DFT results

When Ge3SiO8 [C2/m] (+2.25% uniaxial strain parallel to [100]) is calculated with GGA-PBEsol, the mean atomic volume is 9 Å3/atom.
We ran MACE-MPA-0 (machine-learned potential) on Na2Ti2Sb2O [I4/mmm] (+1.2% equibiaxial strain in (110)) and found that its E_strain is 2.156 meV per atom and its mean biaxial stress (tension positive) is 1.357 GPa.
We ran GGA-PBE on silica (SiO2) [Cc] (+2% uniaxial strain parallel to [010]) and found that its computed min. direct gap is 5.483 eV. Measurements on unstrained SiO2 (P42/mnm) find an optical gap of 8.75 eV (single crystal, 290 K, optical absorption threshold).
When Ta2NbVO10 [Pm] ((001) in-plane biaxial strain of -2.4%, no out-of-plane cell relaxation) is calculated with r²SCAN, the computed min. direct gap is 2.026 eV.
When Ga2AlPAs2 [Cm] is calculated with PBE0@PBE, the computed min. direct gap is 2.719 eV.
We ran Tersoff (force field) on hexagonal-diamond germanium (+0.8% uniaxial strain parallel to [11-20]) and found that its E_strain is 0.678 meV per atom and its uniaxial normal stress (compression negative) is 1.173 GPa.
We ran rSCAN on HfRuPtSi2 [I-4m2] and found that its computed band-gap energy is 0.0 eV.
When zincblende gallium phosphide [F-43m] (+2% uniaxial strain parallel to [110]) is calculated with LDA, the mean atomic volume is 20 Å3/atom. Measurements on unstrained GaP (F-43m) find a volume of 20.24 Å³/atom (diffraction).